Simulation summary

| compound | symmetry | system | method | result | observed |
|---|---|---|---|---|---|
| Cd2STe | No. 156 | - | Stillinger-Weber (force field) | volume 29.1 Å^3/atom | - |
| AsGaInSb | No. 25 | (010)-plane biaxial strain: -1.5% | PBEsol+D3(BJ) | calculated band gap 0.00 eV | - |
| NaPSr | No. 189 | (0001)-plane biaxial strain: -0.5% | PET-MAD-S 1.6 (machine-learned potential) | volume 25.1 Å^3/atom | - |
| thortveitite-type Ge2In2O7 | - | (010)-plane biaxial strain: +3.6% | GGA-PBE | calculated minimum vertical band gap 1.522 eV | unstrained Ge2In2O7 (C2/m): band gap 4.43 eV |
| NiO | No. 166 | - | PET-OMat-S (machine-learned potential) | modulus of rigidity (Hill average) 89.83 GPa; Young's modulus (Voigt–Reuss–Hill average) 230.6 GPa; elastic modulus C11 292.4 GPa; elastic modulus C12 114.4 GPa; elastic modulus C13 126.0 GPa; elastic modulus C33 281.5 GPa | shear modulus 89.5 GPa (trigonal, single crystal, 300 K, Hill average from single-crystal constants, ultrasonic pulse), Young's modulus 231.9 GPa (single crystal, 298 K, Voigt-Reuss-Hill average of measured pseudocubic elastic constants) |
| CaF2-type CoSi2 | - | (001)-plane biaxial strain: -1.6% | r²SCAN | volume 12.4 Å^3/atom | unstrained CoSi2 (Fm-3m): volume 12.87 Å³/atom (diffraction) |
| HfO6Sr2Zr | No. 123 | external pressure of 5 GPa | GGA-PBEsol | volume 13.6 Å^3/atom | - |
| Ba2O6SnTi | No. 25 | +1.6% uniaxial deformation along [001] | r²SCAN | cell parameter a 4.055 Å; cell parameter along the b axis 8.066 Å; c 4.187 Å; crystal density 6.514 g/cc; mean nearest-neighbour (NN) spacing 2.140 Å; shortest center-to-vertex distance in the Ti coordination polyhedron 1.829 Å | - |
| Pb2TiNbO6 | P4/mmm | - | GGA-PBEsol | crystal density 8.569 g/cc; mean nearest-neighbour (NN) spacing 2.129 Å; cell parameter a 3.982 Å; c 7.956 Å; mean bond length between the Pb site and its 12 nearest neighbours 2.817 Å | - |
| Ge2Ni7Si2 | No. 156 | - | SevenNet-l3i5 (machine-learned potential) | volume 12.0 Å^3/atom | - |
| melilite-type Ge2MgO7Sr2 | - | +0.5% uniaxial deformation along [001] | r²SCAN | cell parameter a 8.171 Å; c 5.352 Å; crystal density 4.245 g/cc; mean nearest-neighbour (NN) spacing 1.904 Å; shortest center-to-vertex distance in the O coordination polyhedron 1.732 Å; longest O–neighbour distance in the first coordination sphere 1.937 Å | - |
| BiSbSeTe2 | - | two-dimensional structure | GGA-PBEsol | effective mass of electrons 0.09 mₑ | - |
| Ge5Si7 | No. 8 | under biaxial strain of +1% in the (001) plane, other dimensions fixed | GGA-PBEsol | calculated band gap 0.38 eV | - |
| HfO8Zr3 | No. 115 | under biaxial strain of +2.25% in the (001) plane, other dimensions fixed | GGA-PBEsol | calculated band gap 3.69 eV | - |
| As4BGa3 | No. 215 | - | GFN1-xTB (tight binding) | volume 21.0 Å^3/atom | - |
| BaCdSi2 | Amm2 | - | GGA-PBEsol | crystal density 4.981 g/cc; mean nearest-neighbour (NN) spacing 2.739 Å; cell parameter a 3.819 Å; cell parameter along the b axis 4.193 Å; c 12.74 Å; average distance from the Si site to the atoms in its nearest-neighbour shell 2.895 Å | - |